crystal  space group  system  theory  remark  result  experimental value
tetragonal Si$_{3}$Ta$_{5}$  -  relaxed from I4/mcm  PBE  doubtful: it includes the strain energy of another functional's geometry  heat of formation -0.60 eV atom⁻¹  formation enthalpy = -76 kcal/mol (298 K)
Ba$_{3}$Mo$_{4}$O$_{16}$Sr  P1  +1.5% isotropic strain within the (010) plane  r²SCAN  -  calculated direct gap E$_{g}$,dir 4.384 eV  -
CsH$_{2}$O$_{4}$P  P2$_{1}$  -  PBE  without LO-TO splitting  highest-frequency Γ mode without LO–TO splitting 2737 cm-1  highest zone-centre phonon = 2680 cm⁻¹ (80 K, Raman)
FeCrO4  -  sheet, -1.5% uniaxial strain in its plane, at right angles to a shortest lattice vector  PBE+U  -  density of electronic states g(E) within roughly 0.2 eV on either side of the Fermi level 0.111 states/eV per atom; spin polarization near the Fermi level 100 %; maximum spin magnetic moment on a single atom 3.428 μ_B  -
Al$_{4}$GaN$_{6}$Sc  Cm  -  PBE  -  calculated energy gap 3.37 eV  -
monoclinic BaBiO$_{3}$  C2/m  -2.4% isotropic strain within the (010) plane  r²SCAN  -  calculated energy gap 0.25 eV  -
hcp Cd  P63/mmc  -2% biaxial strain in the (0001) plane  MACE-MPA-0 (machine-learned potential)  -  volume per atom 22.8 Å^3/atom  unstrained Cd (P63/mmc): volume = 21.59 Å³/atom (diffraction)
cubic F$_{6}$K$_{2}$Si  -  -  rev-vdW-DF2  -  effective mass of electrons 0.56 m_0  -
PdPtSi  F$\bar{4}$3m  -  MACE-MPA-0 (machine-learned potential)  -  volume per atom 17.5 Å^3/atom  -
NbO$_{4}$Y  Cmmm  -  SevenNet-0 (machine-learned potential)  -  volume per atom 13.8 Å^3/atom  NbO4Y (C2/c): volume = 12.22 Å³/atom (diffraction)
Sn3Ge4Te7  C2/m  -1.5% biaxial strain in the (010) plane  PBE  -  strain energy per atom 4.365 meV/atom; mean biaxial stress (tension positive) -1.571 GPa  -
Ba$_{2}$O$_{6}$SnTi  Amm2  -  MACE-MPA-0 (machine-learned potential)  -  heat of formation -2.77 eV atom⁻¹  -
Co$_{3}$Fe$_{4}$Mn  P4/mmm  -  PBE  -  density of electronic states g(E) within roughly 0.2 eV on either side of the Fermi level 0.893 states/eV per atom; spin polarization near the Fermi level -9.58 %; maximum spin magnetic moment on a single atom 2.720 μ_B  -
CdHgI4  P-4m2  -2.25% biaxial strain in the (001) plane, other dimensions held  PBE+D3(BJ)  without LO-TO splitting  highest-frequency Γ mode without LO–TO splitting 168 cm-1  -
AlN$_{6}$Sc$_{5}$  P4/mmm  -  LDA (VWN)  -  calculated energy gap 0.00 eV  -
AlLa$_{2}$O$_{6}$Y  C2/m  -  r²SCAN  -  m$_{h}$* (harmonic average over directions) 1.360 m_0  -
TaWB4  P-6m2  -  PBE  -  mass density 11.85 g/cc; mean distance to the closest neighbouring atom 1.950 Å; a-axis length 3.036 Å; length of lattice vector c 14.34 Å; average nearest-neighbor distance at the 10-coordinate Ta site 2.412 Å  -
AsGa$_{2}$In$_{2}$P$_{3}$  Pmm2  under uniaxial strain of -1% in the [100] direction  PBEsol  -  effective mass of electrons 0.06 m_0  -
GaInO$_{3}$  R$\bar{3}$  ε = +1.6% along [0001], all other strain components zero  PBEsol  -  strain energy per atom 1.705 meV/atom; longitudinal stress in uniaxial tension (+) or compression (−) 4.282 GPa  -
InLa$_{2}$Ni$_{2}$  P4/mbm  +1.5% [110]/[001] shear strain  r²SCAN  -  mean distance to the closest neighbouring atom 2.796 Å; shortest Ni–neighbor distance in the first coordination shell 2.535 Å; maximum first-shell bond length around nickel 3.052 Å  -
Al$_{2}$NP  Pmc2$_{1}$  -  PBE  -  bulk elastic modulus 122 GPa  -
CsCl-type RuSi  Pm-3m  -  PBE  -  Drude plasma energy ħω_p averaged over directions 5.735 eV; product of resistivity and electron mean free path, averaged over directions 16.87 10⁻¹⁶ Ω m²  -
ordered Sn$_{0.25}$Ge$_{0.75}$  P$\bar{3}$m1  +1.6% isotropic strain within the (0001) plane  r²SCAN  without LO-TO splitting  highest-frequency Γ mode without LO–TO splitting 273 cm-1  -
Pt$_{4}$S$_{3}$Se$_{4}$Te  Pm  +2% isotropic strain within the (001) plane  rev-vdW-DF2  -  a-axis length 7.488 Å; b-axis lattice constant 3.754 Å; length of lattice vector c 9.371 Å; mass density 8.323 g/cc; mean distance to the closest neighbouring atom 2.390 Å; shortest Te–neighbor distance in the first coordination shell 2.602 Å  -